First-principles data

At the r²SCAN level, MgHg$_6$Te$_7$ (R3m) (-0.8% axial strain in the [0001] direction) shows an a-axis length of 4.655 Å, a lattice parameter c of 78.65 Å, a theoretical density of 7.160 g/cm^3, a nearest-neighbor distance averaged over all atoms of 2.832 Å, a shortest Te nearest-neighbour distance of 2.798 Å and a longest Te bond length in the first coordination shell of 2.856 Å.
At the HSE level, PdAgNiSn$_2$ (P3m1) shows an E$_{form}$ of -0.30 eV per atom.
According to r²SCAN, CaAl2C2 (P-3m1) (-3.6% biaxial strain in the (0001) plane) has an E$_{strained}$ − E$_{unstrained}$ of 41.71 meV per atom and a half-trace of the in-plane stress tensor (compression negative) of -15.23 GPa.
At the PET-OMat-S (machine-learned potential) level, MoNiCu2 (P4mm) shows an elastic stiffness c44 of 111.0 GPa, a ν (Hill average) of 0.323, a polycrystalline longitudinal sound velocity of 5.391 km s⁻¹, a shear sound speed (polycrystalline) of 2.758 km s⁻¹ and an elastic Debye temperature θ$_D$ of 396.0 K.
At the GGA-PBEsol level, lanthanum orthoantimonate (C2/c) shows a Sb-site bond length averaged over the 4 nearest neighbours of 1.905 Å.
At the vdW-DF-cx level, SnMoS$_2$Se$_2$ (P3m1) shows a density of electronic states g(E) within roughly 0.4 eV on either side of the Fermi level of 0.401 states/eV per atom.
According to MACE-MPA-0+D3(BJ) (machine-learned potential), YHBrI (P6$_3$mc) has a bulk modulus of 21 GPa.
According to HSE, fluorite-type nickel disilicide has a calculated band gap E$_g$ of 0.00 eV.
According to GGA-PBEsol, Ta$_2$WNi (P4/mmm) has a bulk modulus of 238 GPa.
According to mBEEF, K$_2$AcSbSe$_4$ (P2/m) (remark: doubtful) has an effective mass of electrons of 0.33 m_0.
At the rSCAN level, ZrAuZn$_2$ (Fm$\bar{3}$m) shows an average volume per atom of 16.5 Å³/atom.
At the TM level, MoFe2ScN (P4/mmm) shows a net magnetic moment μ of 0.00 μ_B/atom.
At the r²SCAN level, Sr$_2$MgCu (P4mm) shows a theoretical density of 3.449 g/cm^3, a nearest-neighbor distance averaged over all atoms of 3.102 Å, an a-axis length of 3.719 Å, a lattice parameter c of 9.157 Å and a Cu-site bond length averaged over the 4 nearest neighbours of 2.847 Å.
At the GGA-PBEsol level, CaAlNi$_4$ (F$\bar{4}$3m) (in the CaMgNi$_4$ lattice) shows a density of electronic states g(E) within roughly 0.2 eV on either side of the Fermi level of 0.798 states/eV per atom.
According to PBEsol0, chalcopyrite CdGeAs2 (I-42d) has an average volume per atom of 24.5 Å³/atom.
According to HSE, Cs$_2$Pb$_2$O$_3$ (R$\bar{3}$m) has a calculated band gap E$_g$ of 2.09 eV.
At the MACE-MPA-0 (machine-learned potential) level, LaRh$_2$Si$_2$C (I4/mmm) shows a lowest zone-center optical phonon frequency (negative if imaginary) of 77.25 1/cm.
At the optPBE-vdW level, IGZO (R3m) ((0001) plane strained biaxially by +2%) shows an E$_{strained}$ − E$_{unstrained}$ of 6.906 meV per atom and a half-trace of the in-plane stress tensor (compression negative) of 4.512 GPa.
At the r²SCAN level, In$_2$Ga$_2$AlAs$_3$P$_2$ (Cm) shows a P–neighbour distance averaged over the 4 closest atoms of 2.459 Å and an As–neighbour distance averaged over the 4 closest atoms of 2.521 Å.
According to r²SCAN, BeCd$_2$Zn$_2$Te$_5$ (Imm2) has a total (electronic + ionic) dielectric constant of 10.4.
At the GW (G0W0 from PBEsol) level, tetragonal zirconium oxide ((100) plane strained biaxially by +1%) shows a calculated direct band gap of 5.763 eV. When ZrO2 (tetragonal, P42/nmc) is measured, the smallest direct gap is 5.87 eV (film, nanostructure, 5 nm layers in Al2O3 nanolaminate, Al2O3 absorption subtracted, optical transmission and reflection).
At the PET-MAD-S 1.6+D3(BJ) (machine-learned potential) level, GaAlPAs (R3m) (-3% uniaxial strain along [0001], other dimensions held) (remark: without LO-TO splitting) shows a top zone-centre optical mode of 456 1/cm.
According to HSE, NaCuC$_2$ (P4/mmm) has a calculated direct band gap of 2.305 eV.
At the GGA-PBEsol level, In$_2$C$_3$N$_6$ (C2/m) (-3% axial strain in the [100] direction) shows an E$_{strained}$ − E$_{unstrained}$ of 2.384 meV per atom and a stress along the uniaxial loading direction (positive for tension) of -2.177 GPa.
At the HSE level, ordered Sn$_{0.125}$Si$_{0.875}$ (Pmm2) (external pressure of 1.5 GPa) shows a calculated band gap E$_g$ of 0.81 eV.
At the vdW-DF2 level, ordered Sr$_{0.25}$Ca$_{0.75}$S (P4/mmm) (+0.75% axial strain in the [110] direction) shows an E$_{strained}$ − E$_{unstrained}$ of 0.479 meV per atom and a stress along the uniaxial loading direction (positive for tension) of 0.770 GPa.
According to HSE06+D3, In2TeS4 (C2/m) has an a-axis length of 12.60 Å, a b-axis lattice constant of 3.884 Å, a lattice parameter c of 9.554 Å, a theoretical density of 4.196 g/cm^3, a nearest-neighbor distance averaged over all atoms of 2.469 Å and a β (conventional cell) of 124.7 °.
At the r²SCAN+SOC level, ZrSiGe$_2$O$_8$ (Immm) (external pressure of 5 GPa) shows an average volume per atom of 9.7 Å³/atom.
According to r²SCAN, Cd$_2$Zn$_3$S$_2$Te$_3$ (R3m) (external pressure of 0.5 GPa) (remark: without LO-TO splitting) has a top zone-centre optical mode of 316 1/cm.
At the r²SCAN+SOC level, NbZn (P4/mmm) shows a density of electronic states g(E) within roughly 0.2 eV on either side of the Fermi level of 0.430 states/eV per atom, a Fermi velocity averaged over the Fermi surface of 6.370 10⁵ m/s, an intraband plasma frequency ω$_p$ (isotropic average) of 5.765 eV, an in-plane Drude plasma frequency of 6.634 eV, a c-axis unscreened plasma energy of 3.415 eV and a bulk resistivity × MFP, directional mean of 10.40 10⁻¹⁶ Ω m².
According to r²SCAN, Sc5InAlN7 (R3m) has an effective mass of electrons of 0.42 m_0.
At the r²SCAN+D3(BJ) level, magnesium aluminum oxide spinel (+1.2% axial strain in the [111] direction) (remark: without LO-TO splitting) shows a top zone-centre optical mode of 772 1/cm. Experiment gives unstrained MgAl2O4 (cubic spinel, Fd-3m) a highest zone-centre phonon of 768 cm⁻¹ (single crystal, confocal Raman).